Calculated properties

[SevenNet-l3i5 (machine-learned potential)] Ni₆Si₂Ge in #174, at p = 20 GPa: volume = 10.5 Å^3/atom
[DFT-PBEsol] ordered SnSe₀.₄Te₀.₆ in #166, -2.4% strain applied along the [0001] axis: volume = 28.8 Å^3/atom
[DFT-PBE] TiWGe₂ in #25: volume = 15.9 Å^3/atom
[DFT-PBE] norsethite BaMgC₂O₆ in #167, at p = 16 GPa: volume = 10.7 Å^3/atom; vs observed: BaMgC2O6 (R32) at ambient pressure: volume = 12.21 Å³/atom (diffraction)
[DFT-PBEsol] PtNiAl₃ in #156: volume = 14.7 Å^3/atom
[revPBE] Hf₃NbN₄ in #123: volume = 11.7 Å^3/atom
[DFT (LDA)] Cr3MnSi4 in R3, -1.6% biaxial strain in the (0001) plane: volume = 11.1 Å^3/atom
[DFT-PBEsol] Ge₅Si₇ in #8: volume = 21.2 Å^3/atom
[DFT-PBEsol] NaCl-type yttrium bismuthide: volume = 30.4 Å^3/atom
[PET-OMat-S (machine-learned potential)] rock-salt tantalum carbide: volume = 11.2 Å^3/atom; vs observed: volume = 11.04 Å³/atom (diffraction)
[DFT-PBE] ferroelectric sodium nitrite, +1% strain applied along the [010] axis: volume = 14.0 Å^3/atom; vs observed: unstrained NaNO2 (Imm2): volume = 13.00 Å³/atom (30 K, diffraction)
[DFT-PBEsol] Ba₂SrTi₃O₉ in #99, biaxial ε∥ = +1.6%, (001) plane: volume = 12.6 Å^3/atom
[DFT (LDA)] ordered In₀.₅Ga₀.₅Sb in #156, biaxial ε∥ = -1%, (0001) plane: volume = 30.3 Å^3/atom
[DFT-PBEsol] InAlP2 in P-4m2: volume = 22.8 Å^3/atom
[PBE+U] Li2ReNi3O8 in R-3m: volume = 10.8 Å^3/atom
[DFT (LDA)] SbSBr (antimony sulfobromide) in #62, biaxial ε∥ = +2.4%, (100) plane: volume = 25.3 Å^3/atom; vs observed: unstrained SbSBr (Pnma): volume = 26.18 Å³/atom (diffraction)
[DFT-PBEsol] CoNi₃Si₈ in #12, biaxial ε∥ = -2%, (100) plane: volume = 12.4 Å^3/atom
[DFT-PBE] WCr₃N₄ in #187, biaxial ε∥ = -0.8%, (11-20) plane (remark: doubtful): volume = 8.7 Å^3/atom
[Buckingham (force field)] TiO2 in P6222, -4.5% biaxial strain in the (11-20) plane: volume = 20.8 Å^3/atom; vs observed: unstrained TiO2 (P42/mnm): volume = 10.41 Å³/atom (diffraction)
[PET-OMat-S (machine-learned potential)] In₂GaAl₃N₆ in #156: volume = 12.5 Å^3/atom
[DFT-PBEsol] ordered In₀.₅Ga₀.₂₅Al₀.₂₅N in #156: volume = 13.2 Å^3/atom
[PET-OMat-S (machine-learned potential)] Zn3InAlO6 in R3m: volume = 12.4 Å^3/atom
[DFT (LDA)] rock-salt yttrium nitride in #225, -1.5% strain applied along the [110] axis: volume = 13.8 Å^3/atom; vs observed: unstrained YN (Fm-3m): volume = 14.65 Å³/atom (diffraction)
[PET-OMat-S (machine-learned potential)] V₄FeS₈ in #216: volume = 17.5 Å^3/atom
[optB86b-vdW] MoGeNi in I4mm: volume = 13.5 Å^3/atom
[DFT-PBEsol] GaAl4As5 in Cm, -3% uniaxial strain along [001]: volume = 22.6 Å^3/atom
[MACE-MPA-0 (machine-learned potential)] Mn₃Fe₃Sn₂ in #187: volume = 14.4 Å^3/atom
[DFT-PBEsol] alumotantite (aluminum tantalate), biaxial ε∥ = -1%, (001) plane: volume = 9.9 Å^3/atom; vs observed: unstrained AlTaO4 (Pbcn): volume = 10.06 Å³/atom (diffraction)
[GFN1-xTB (tight binding)] h-boron nitride: volume = 9.2 Å^3/atom; vs observed: volume = 9.04 Å³/atom (diffraction)
[DFT-PBE] RuPdNi2Ge4 in Pm, +0.75% biaxial strain in the (100) plane: volume = 14.9 Å^3/atom
[PBE+U] Gd₆Al₂₃B in #139: volume = 19.0 Å^3/atom
[rev-vdW-DF2] MoSO₆ in #31, at p = 0.5 GPa: volume = 13.4 Å^3/atom; vs observed: MoSO6 (C2/c) at ambient pressure: volume = 14.08 Å³/atom (153 K, diffraction)